We ran PET-OMAD-S (machine-learned potential) on As2BaPt2Sr (P-3m1) (1 + 1 superlattice) and found that its volume is 24.3 Å³ per atom.
When Fe4Ni2PdPt (P4/mmm) (1 + 1 superlattice) is calculated with PET-OMat-S (machine-learned potential), the volume is 12.6 Å³ per atom.
We ran SevenNet-l3i5+D3(BJ) (machine-learned potential) on ScGaInN3 (Pm) (1 + 1 superlattice) and found that its volume is 13.8 Å³ per atom.
We ran DFT-r2SCAN on C2TaTiVW (Pm) (1 + 1 superlattice) and found that its volume is 12.5 Å³ per atom.
When CdHg2S4Zn (Pm) (3 + 3 superlattice) is calculated with Stillinger-Weber (force field), the volume is 23.6 Å³ per atom.
We ran BLYP on Cu6N2PdRh (P4/mmm) (1 + 1 superlattice) and found that its volume is 12.2 Å³ per atom.
When YInN2 (R-3m) is calculated with PET-MAD-S 1.6 (machine-learned potential), the volume is 13.5 Å³ per atom.
We ran DFT-PBE on InNaO (P4/mmm) and found that its volume is 17.5 Å³ per atom.
When La6LuSc (Pmm2) (3 + 3 superlattice) is calculated with DFT-PBEsol, the volume is 32.2 Å³ per atom.
When TaNbW2S4Se4 (Pm) (1 + 1 superlattice) is calculated with PBE+D3(BJ), the volume is 19.2 Å³ per atom.
We ran DFT-PBEsol on Li2AgBi (F-43m) and found that its volume is 19.0 Å³ per atom. Experiment gives Li2AgBi (F-43m) a volume of 19.10 Å³/atom (diffraction).
When GaNiZn2Sb2 (P-4m2) (1 + 1 superlattice) is calculated with DFT-PBEsol, the volume is 19.4 Å³ per atom.
When IrPd (Pmmn) (2 + 2 superlattice) is calculated with DFT-PBEsol, the volume is 14.3 Å³ per atom.
We ran DFT-PBE on FeNiSeTe (P-6m2) (2 + 2 superlattice) and found that its volume is 17.5 Å³ per atom.
We ran SevenNet-l3i5+D3(BJ) (machine-learned potential) on C2CdO6Zn (R32) (2 + 2 superlattice) and found that its volume is 10.6 Å³ per atom.
When GaIrRe6 (P4/nmm) (2 + 2 superlattice) is calculated with DFT-PBEsol, the volume is 14.5 Å³ per atom.
We ran MACE-MPA-0 (machine-learned potential) on Ag (Fm-3m) and found that its volume is 18.0 Å³ per atom. Experimentally, it has a volume of 17.05 Å³/atom (293 K, diffraction).
When ordered CdS0.5Se0.5 (P3m1) is calculated with DFT-PBEsol, the volume is 26.5 Å³ per atom.
When CoCr2Rh (Fm-3m) is calculated with DFT-PBEsol, the volume is 12.2 Å³ per atom.
When cubic SrTiO3 (Pm-3m) is calculated with CHGNet 0.3.0 (machine-learned potential), the volume is 12.3 Å³ per atom. Experimentally, SrTiO3 (Pm-3m) has a volume of 11.85 Å³/atom (diffraction).
When NbO8TaY2 (P1) (1 + 1 superlattice) is calculated with MACE-MPA-0 (machine-learned potential), the volume is 12.4 Å³ per atom.
We ran DFT-PBE on C15 HfZn2 (Fd-3m) and found that its volume is 16.5 Å³ per atom. Measurements on it find a volume of 16.34 Å³/atom (diffraction).
We ran DFT-PBEsol on ordered Si0.5Ge0.5 (Pbcm) (2 + 2 superlattice) and found that its volume is 21.4 Å³ per atom.
We ran DFT-PBEsol on MnO6Sr2W (Fm-3m) and found that its volume is 12.1 Å³ per atom. When MnO6Sr2W (P21/c) is measured, the volume is 12.92 Å³/atom (diffraction).
When RuCoNi (P3m1) is calculated with MACE-MPA-0 (machine-learned potential), the volume is 12.2 Å³ per atom.
When InAlNSb (P3m1) is calculated with DFT-PBEsol, the volume is 21.4 Å³ per atom.
When GeLa2Pt2Si (Pmm2) (2 + 2 superlattice) is calculated with PET-OMat-S (machine-learned potential), the volume is 22.9 Å³ per atom.
When P2ReW (Pmm2) is calculated with revPBE, the volume is 14.7 Å³ per atom.
We ran RPBE on AsBiCd4Cl2 (P3m1) (1 + 1 superlattice) and found that its volume is 36.4 Å³ per atom.
We ran PET-OMat-S (machine-learned potential) on CoPd3S2Te2 (P3m1) and found that its volume is 18.3 Å³ per atom.
We ran LAK on Br6CdCs2Mg (P-3m1) (1 + 1 superlattice) and found that its volume is 34.2 Å³ per atom.
We ran PET-OMAD-S (machine-learned potential) on Al2Ga2P2AsSb (Cm) (4 + 4 superlattice) and found that its volume is 22.8 Å³ per atom.